First-principles data

| Crystal | Space group | System | Theory | Volume per atom [A^3/atom] | observed |
|---|---|---|---|---|---|
| SiGe | P3m1 | under uniaxial strain of +0.5% in the [1-100] direction | Tersoff (force field) | 21 | - |
| copper (Cu) | I4/mmm | - | EAM (force field) | 12 | Cu (Fm-3m): volume 11.58 Å³/atom (diffraction) |
| Ni<sub>2</sub>CN | P4/mmm | - | PET-OMat-S (machine-learned potential) | 8 | - |
| WMoS<sub>4</sub> | P-6m2 | ε<sub>biax</sub> = +2.25% in the (0001) plane | PET-OMat-S+D3(BJ) (machine-learned potential) | 18 | - |
| NaCl-type hafnium carbide | - | - | GGA-PBE | 12 | - |
| BeCaO<sub>2</sub> | I-42d | - | GGA-PBEsol | 10 | - |
| B<sub>2</sub>NAs | P-3m1 | - | GFN1-xTB (tight binding) | 10 | - |
| cobalt digermanide (CoGe<sub>2</sub>) | Cmce | under uniaxial strain of +0.5% in the [010] direction | GGA-PBEsol | 14 | - |
| Ni<sub>3</sub>Au<sub>3</sub>InSn | Pmm2 | - | PET-OMat-S (machine-learned potential) | 18 | - |
| InBSF<sub>4</sub> | F-43m | - | GGA-PBEsol | 12 | - |
| BaCaPb<sub>2</sub>O<sub>6</sub> | P4/mmm | - | GGA-PBEsol | 15 | - |
| Co2Cu3 | R-3m | - | EAM (force field) | 12 | - |
| Ru<sub>3</sub>Sb | Pmmn | - | MACE-MPA-0 (machine-learned potential) | 15 | - |
| YNbAs<sub>2</sub>Cl<sub>2</sub> | P-6m2 | - | PBE+D3(BJ) | 21 | - |
| ErMn12C6 | R-3m | - | GGA-PBE | 10 | - |
| BaCaTi2O6 | P4/mmm | +1% biaxial strain in the (001) plane | PET-MAD-S 1.6+D3(BJ) (machine-learned potential) | 12 | - |
| NbW2MoS8 | P3m1 | -1.5% biaxial strain in the (0001) plane | r2SCAN+D3(BJ) | 18 | - |
| Mn6In2CN | P4/mmm | - | GGA-PBEsol | 11 | - |
| PdAu<sub>3</sub>Sn | P3m1 | - | r²SCAN | 20 | - |
| In<sub>2</sub>BSb<sub>3</sub> | I-4m2 | - | PET-OMAD-S (machine-learned potential) | 28 | - |
| breithauptite (nickel antimonide) | P6<sub>3</sub>/mmc | ε<sub>biax</sub> = +1% in the (0001) plane | MACE-MPA-0 (machine-learned potential) | 18 | unstrained NiSb (P63/mmc): volume 17.28 Å³/atom (diffraction) |
| HfSn<sub>3</sub>O<sub>8</sub> | P-42m | - | SevenNet-0 (machine-learned potential) | 12 | - |
| SnGeSb4Te8 | Cm | +1.2% biaxial strain in the (001) plane | PET-OMat-S+D3(BJ) (machine-learned potential) | 33 | - |
| calcium hexaboride (CaB<sub>6</sub>) | Pm-3m | - | DFT-LDA | 10 | volume 10.21 Å³/atom (diffraction) |